C6H10Cl4CuN8 (P21/c): theory against experiment

### Volume
| source | value | notes |
|---|---|---|
| r2SCAN+rVV10 | 11.07 Å³/atom | calculated |
| lab | 11.56 Å³/atom | 150 K, diffraction |